DFT results

Within MACE-MPA-0 (machine-learned potential), Nb3CN2 [Pmmn] is found to have a volume of 11 Å³/atom.
Within DFT (LDA), Zn2AsBr [P3m1] (+3% biaxial strain in the (11-20) plane) is found to have a volume of 25 Å³/atom.
Si-III was studied in EDIP (force field), where its volume equals 19 Å³/atom. Measurements on Si (Ia-3) find a volume of 18.26 Å³/atom (diffraction).
Ta2O5 [I4/mmm] was studied in DFT-PBE, where its volume equals 19 Å³/atom. As measured, Ta2O5 (Pmmm) has a volume of 12.73 Å³/atom (diffraction).
trigonal ordered Cd0.25Hg0.25Zn0.5S [P3m1] was studied in DFT-r2SCAN, where its volume equals 22 Å³/atom.
monoclinic ordered Mg0.25Hg0.75O [Pm] (at 2 GPa) was studied in DFT-PBE, where its volume equals 16 Å³/atom.
Within PET-OMat-S (machine-learned potential), orthorhombic ordered Ba0.5Sr0.5ZrO3 [Pmm2] (-3% uniaxial strain along [100]) is found to have a volume of 15 Å³/atom.
tetragonal Pb2WTeO8 [I-4] was studied in DFT-PBEsol, where its volume equals 15 Å³/atom.
Within DFT-r2SCAN, tetragonal NbNi9Al2 [P4/mmm] is found to have a volume of 11 Å³/atom.
Within DFT-PBEsol, monoclinic NbMo5N6 [C2/m] is found to have a volume of 10 Å³/atom.
Within DFT-r2SCAN, orthorhombic ordered Mg0.4Zn0.6O [Imm2] (-1.5% biaxial strain in the (010) plane) is found to have a volume of 12 Å³/atom.
Within DFT-PBEsol, monoclinic ZrNbRu2Si2 [Pm] (at 2 GPa) is found to have a volume of 15 Å³/atom.
GeSi2O6 [C222] was studied in DFT-PBE, where its volume equals 15 Å³/atom.
tetragonal Be12Zr [I4/mmm] was studied in DFT-PBEsol, where its volume equals 9 Å³/atom.
Within DFT-PBEsol, tetragonal In3P2As [I-4m2] (+1.6% biaxial strain in the (100) plane) is found to have a volume of 27 Å³/atom.
orthorhombic NbMoReWS8 [Pmm2] (+2% biaxial strain in the (010) plane) was studied in r²SCAN+D3(BJ), where its volume equals 19 Å³/atom.